Calculated properties

Q: What does DFT (PBEsol) give for ordered MgCuAs<sub>0.75</sub>P<sub>0.25</sub> (space group I4mm, #107) (remark: without LO-TO splitting)?
A: The highest zone-center phonon frequency is 293 cm-1.

Q: What does HISS give for B2 CoHf (space group Pm-3m) (on the lattice of CoIn)?
A: The calculated band gap is 0.00 eV.

Task: estimate the HSE06 hybrid DFT result for Mg<sub>2</sub>Y<sub>2</sub>AgAu<sub>3</sub> (space group I4mm, #107).
Answer: volume 20.8 Å³/atom

Q: What does optB88-vdW give for Ra<sub>2</sub>ZrSnO<sub>6</sub> (space group Fm-3m, #225) (under biaxial strain of +2% in the (001) plane, other dimensions fixed)?
A: The calculated band gap is 3.33 eV.

Q: What does MACE-MPA-0 (machine-learned potential) give for La<sub>4</sub>Cu<sub>2</sub>AuGe (space group Pmm2, #25)?
A: The transverse speed of sound in a polycrystal is 1.248 km/s and the elastic Debye temperature is 140.4 K.

Q: What does DFT (PBEsol) give for YScCSe (space group P-3m1) (remark: doubtful)?
A: The phonon-limited resistivity at 300 K is 91.4 μΩ cm.

Q: What does vdW-DF-C09 give for MgYCu<sub>2</sub>Si<sub>2</sub> (space group P-3m1, #164)?
A: The density of states within about 0.2 eV of the Fermi level is 0.362 states/eV per atom.

Q: What does r2SCAN meta-GGA give for Zr<sub>2</sub>HgI<sub>2</sub>Br<sub>2</sub> (space group C2/m, #12)?
A: The formation energy is -1.18 eV/atom.

Task: estimate the r2SCAN meta-GGA result for BaHOAt (space group C2/m, #12).
Answer: calculated band gap 3.67 eV

Q: What does PET-OMat-S (machine-learned potential) give for Ca4ZnAl (space group P4/mmm) (remark: without LO-TO splitting)?
A: The highest zone-center phonon frequency is 203 cm-1.

Task: estimate the DFT (PBEsol) result for Mo<sub>3</sub>N (space group R-3c, #167) (keeping the Ti<sub>3</sub>N lattice).
Answer: density of states within about 0.2 eV of the Fermi level 0.735 states/eV per atom

Task: estimate the DFT (PBEsol) result for BaO<sub>2</sub> (space group Cmcm, #63) (-2.4% axial strain in the [010] direction).
Answer: lattice constant c 5.162 Å, density 4.759 g/cm³, mean distance to the nearest neighbour 1.851 Å, shortest distance from O to its first shell of neighbours 1.474 Å and longest distance from O to its first shell of neighbours 1.474 Å
In experiments on unstrained BaO2 (tetragonal, I4/mmm), the density is 5.43 g/cm³.

Task: estimate the DFT (PBEsol) result for Sr<sub>2</sub>Mn<sub>2</sub>OTe<sub>2</sub>F<sub>2</sub> (space group I4/mmm, #139) (keeping the Sr<sub>2</sub>Mn<sub>2</sub>OSe<sub>2</sub>F<sub>2</sub> lattice).
Answer: net magnetic moment 0.00 μB/atom

Task: estimate the DFT-LDA result for Ba<sub>2</sub>CaWO<sub>6</sub> (space group C2/m, #12).
Answer: calculated smallest direct gap 2.850 eV
Measurements on Ba2CaWO6 (I4/m) find a band gap of 3.6 eV (powder, diffuse reflectance).

Q: What does DFT (PBEsol) give for La1 Pr1 Pt4 Sc2 Zn2 (space group C222)?
A: The volume is 20.0 Å³/atom.

Task: estimate the M06-2X result for GaBP2 (space group Pmc21).
Answer: calculated band gap 3.43 eV

Task: estimate the HSE06 hybrid DFT result for Gd<sub>2</sub>CN<sub>2</sub>O<sub>2</sub> (space group P-3m1, #164).
Answer: calculated band gap 4.98 eV

Q: What does optB88-vdW give for HgInAlTe4 (space group I-4)?
A: The elastic Debye temperature is 168.4 K.

Q: What does r2SCAN meta-GGA give for Zr<sub>3</sub>GeO<sub>8</sub> (space group I-42m, #121) (shear strain of +2.25% between the [001] and [110] directions)?
A: The mean distance to the nearest neighbour is 1.941 Å, the shortest distance from O to its first shell of neighbours is 1.774 Å and the longest distance from O to its first shell of neighbours is 2.194 Å.

Task: estimate the r2SCAN meta-GGA result for TiZrMoIr (space group F-43m, #216) (keeping the TiTaMoIr lattice).
Answer: calculated band gap 0.00 eV

Q: What does DFT-LDA give for MnMoS<sub>4</sub> (space group P2/m, #10)?
A: The density of states within about 0.4 eV of the Fermi level is 0.672 states/eV per atom, the spin polarisation near the Fermi level is -8.61 % and the largest spin moment on one atom is 2.556 μB.

Q: What does AM05 give for Ti<sub>4</sub>Zn (space group I4/mmm, #139) (ε<sub>biax</sub> = -2.4% in the (100) plane)?
A: The volume is 15.6 Å³/atom.

Task: estimate the r2SCAN meta-GGA result for CdAlAsSe (space group R3m, #160).
Answer: lattice constant a 4.120 Å, lattice constant c 20.74 Å, density 4.793 g/cm³, mean distance to the nearest neighbour 2.482 Å, shortest distance from Se to its first shell of neighbours 2.419 Å and longest distance from Se to its first shell of neighbours 2.651 Å

Task: estimate the DFT (PBEsol) result for ordered Ti<sub>2</sub>CoAl<sub>0.5</sub>Ga<sub>2.5</sub> (space group I4mm, #107).
Answer: calculated band gap 0.00 eV